First-principles data

| Formula | Symmetry | Case | Theory | Remark | Result | measured |
|---|---|---|---|---|---|---|
| PbSnSeTe | R3m | - | GGA-PBE | - | ΔHf -0.42 eV/atom | - |
| ordered SnS1.5Se0.5 | #44 | ε_biax = -0.75% in the (001) plane | GGA-PBEsol | - | calculated VBM–CBM gap 0.51 eV | - |
| HAlO2 | - | sheet, uniaxial strain of +1.2% in the sheet plane, transverse to the shortest primitive vector | r2SCAN+D4 | - | electron affinity 0.97 eV | - |
| AlScGaInS6 | #146 | - | GGA-PBEsol | - | mass density 3.854 g/cc; mean nearest-neighbor separation 2.432 Å; lattice parameter a 6.292 Å; c-axis length 16.92 Å; mean distance between the sulfur site and the 4 closest atoms 2.518 Å | - |
| SnHfS2Se2 | - | sheet, uniaxial Δa/a0 = +1.5%, with a the shortest lattice vector | GGA-PBE | - | lattice parameter a 3.776 Å; lattice parameter b 6.577 Å; mean nearest-neighbor separation 2.597 Å; thickness excluding van der Waals radii 3.077 Å; shortest Sn–neighbor distance in the first coordination shell 2.636 Å; first-shell Sn bond distance (max.) 2.784 Å | - |
| Zn4Te2SSe | #5 | C2 site ordering | PBE+D4 | - | electron effective mass m* 0.11 mₑ | - |
| ordered Sn0.125Si0.375Ge0.5 | #25 | ε_biax = +2% in the (001) plane | PBE0@PBE | doubtful: the step to a band edge, which was taken from another method's bands, may not hold here | calculated direct gap Eg,dir 1.331 eV | - |
| inverse perovskite InLa3N | - | under 1 GPa | r²SCAN | - | DOS near EF (about ±0.2 eV) 0.435 states/eV per atom | - |
| Ca2SnZrO6 | Fm-3m | - | PET-MAD-S 1.6+D3(BJ) (machine-learned potential) | without LO-TO splitting | highest optical phonon frequency at Γ 894 cm^-1 | - |
| ordered TiSi0.75Ge0.25 | #69 | uniaxial [001] strain of -2.4% | GGA-PBEsol | - | V/N 14.3 A^3/atom | - |
| silicon | #166 | under 10 GPa | PET-MAD-S 1.6 (machine-learned potential) | - | V/N 14.5 A^3/atom | Si (Fd-3m) at ambient pressure: volume = 20.02 Å³/atom (diffraction) |
| cadmium zirconate | #161 | - | vdW-DF2 | - | calculated VBM–CBM gap 2.29 eV | - |
| Y2La2N3F3 | #6 | - | SevenNet-0 (machine-learned potential) | - | V/N 17.4 A^3/atom | - |
| HgMg3S2Te2 | P3m1 | - | GGA-PBEsol | - | calculated direct gap Eg,dir 0.503 eV | - |
| SrLaCuO4 | I4mm | - | MACE-MPA-0 (machine-learned potential) | - | V/N 13.5 A^3/atom | - |
| WMoS2Se2 | - | sheet, +1.6% uniaxial strain along a shortest lattice vector | HSE | - | calculated VBM–CBM gap 1.95 eV | - |
| CrAuS2 | #166 | - | GGA-PBEsol | - | V/N 18.3 A^3/atom | CrAuS2 (R3m): volume = 18.78 Å³/atom (diffraction) |
| WVSe2S2 | #156 | - | rev-vdW-DF2 | - | mass density 6.766 g/cc; mean nearest-neighbor separation 2.430 Å; lattice parameter a 3.248 Å; c-axis length 12.27 Å; mean distance between the tungsten site and the 6 closest atoms 2.496 Å | - |
| WCSe | #12 | in the WCS lattice | r²SCAN | - | mean nearest-neighbor separation 2.043 Å; mean distance between the selenium site and the 15 closest atoms 2.795 Å | - |
| AlGaAsSb | #156 | - | PBE+D4 | doubtful: the gap is so narrow that the bands may be inverted | hole effective mass (harmonic mean over directions) 0.135 mₑ | - |
| 2H-barium manganite | #194 | ISPIN = 1 | WC | doubtful: it includes the strain energy of another functional's geometry | energy difference ΔE with respect to the ferromagnetically initialised state 495.6 meV per Mn atom | - |
| In8AsPSb6 | #44 | uniaxial [100] strain of -0.75% | r²SCAN | - | V/N 33.0 A^3/atom | - |
| Mg3ZnO4 | Pm-3m | +2.4% uniaxial strain along [111] | GGA-PBEsol | without LO-TO splitting | highest optical phonon frequency at Γ 507 cm^-1 | - |
| TaMo3S6Se2 | #156 | ε_biax = -4.5% in the (0001) plane | PBE+D3(BJ) | - | DOS near EF (about ±0.4 eV) 0.203 states/eV per atom; ΔE vs. the undeformed cell 66.18 meV atom⁻¹; avg. in-plane stress (+ = tension) -13.80 GPa | - |
| Co3NiCu2 | Cm | - | GGA-PBEsol | - | DOS near EF (about ±0.2 eV) 1.009 states/eV per atom; near-EF spin polarization -66.34 %; highest spin moment of any atom 1.692 Bohr magnetons | - |
| ordered Ge1.5Si1.5N4 | #9 | ε_biax = +3% in the (001) plane | CHGNet 0.3.0 (machine-learned potential) | - | V/N 12.2 A^3/atom | - |
| Pb3SSeTe | P3m1 | - | MACE-MPA-0 (machine-learned potential) | - | bulk modulus 43 GPa | - |
| ordered Mg0.5Zn0.5O | #156 | uniaxial [11-20] strain of +1.5% | PBE0 | - | calculated direct gap Eg,dir 4.184 eV | Mg0.5Zn0.5O (alloy, P63mc): band gap = 4.5 eV (film) |
| CaCuF3 | P2/m | - | GW (G0W0 from LDA) | - | calculated direct gap Eg,dir 5.484 eV | - |
| Ta4BC | #97 | +6.75% shear deformation between [001] and [100] | PET-OMAD-S (machine-learned potential) | - | ΔE vs. the undeformed cell 27.10 meV atom⁻¹; shearing stress 9.994 GPa | - |
| aluminum diboride | #191 | - | vdW-DF-C09 | - | DOS near EF (about ±0.2 eV) 0.124 states/eV per atom | - |
| silver indium telluride | #115 | +3.6% shear deformation between [001] and [110] | GGA-PBEsol | - | ΔE vs. the undeformed cell 2.587 meV atom⁻¹; shearing stress 0.701 GPa | - |